First-principles data

| Crystal | Space group | Case | Functional | Remark | Result | experiment |
|---|---|---|---|---|---|---|
| rhombohedral AlLaO3 | - | (0001) plane strained biaxially by +1% | r²SCAN | - | CBM effective mass 0.80 mₑ | - |
| TiSnNbS6 | Cm | on the lattice of TiSnNbSe6 | r²SCAN | - | computed band-gap energy 0.00 eV | - |
| ordered Rb0.5Li0.5F | C2/c, monoclinic | +1% [100] uniaxial strain | GGA-PBEsol | - | lattice parameter a 5.845 angstrom; cell parameter along the b axis 11.09 angstrom; c-axis lattice parameter 7.757 angstrom; volumetric mass density 3.467 g/cm³; ⟨d_NN⟩ 2.074 angstrom; shortest Li nearest-neighbour distance 1.812 angstrom | Rb0.5Li0.5F (C2/c): a = 5.83, b = 11.16, c = 7.86 Å (diffraction, on the paper's own axes) |
| AlGa2PAs2 | Imm2, orthorhombic | (001) plane strained biaxially by -1% | GGA-PBE | doubtful | mean electronic dielectric constant ε_∞ 11.36; n_∞ (orientational average) 3.371 | - |